Calculations on a 2D slab of platinum diselenide (PtSe₂) [#166] (N = 3 layers) with r2SCAN+rVV10 yield a theoretical E_gap of 0.8 eV. Experimentally, PtSe2 (1T monolayer, P-3m1) has a band gap of 2.0 eV (monolayer, film, 77 K, scanning tunnelling spectroscopy). Calculations on the (001) face of manganese carbonate (MnCO₃) [#13] (11.6 Å thick) with HSE06 (remark: not the ground state) yield a theoretical E_gap of 4.6 eV.